HSE06 hybrid DFT gives a two-dimensional (2D) nanosheet of MoSeTe a VBM depth below vacuum of 5.4 eV.
vdW-DF-cx gives ordered WS1.25Se0.75 [#156] (remark: doubtful) an electron effective mass of 0.45 mₑ.
PBE+U predicts that SrGd2Pd6P6 [#71] has a largest local magnetic moment (spin contribution) of 6.900 Bohr magnetons.
HSE06@PBE gives ordered In0.25Ga0.25Al0.5As0.25P0.5Sb0.25 [#6] (under +0.75% shear between [001] and [010]) a calculated band gap of 0.9 eV.
PET-MAD-S 1.6 (machine-learned potential) predicts that Mg3F2Br4 [#139] has an atomic volume of 25 Å3/atom.
PBE+D3 gives 8H-zinc sulfide an electron effective mass of 0.18 mₑ. As measured, ZnS (F-43m) has an electron mass of 0.2 m_e (infrared cyclotron resonance in pulsed fields).
DFT (PBEsol) predicts that NaAu7O4 [C2/m] has a reciprocal of the direction-averaged inverse hole effective mass of 0.341 mₑ.
DFT (PBEsol) predicts that Ge2SiN4 [#11] (+2% uniaxial deformation along [100]) has a strain energy per atom of 3.120 meV atom⁻¹ and a σ (uniaxial, tension positive) of 4.588 GPa.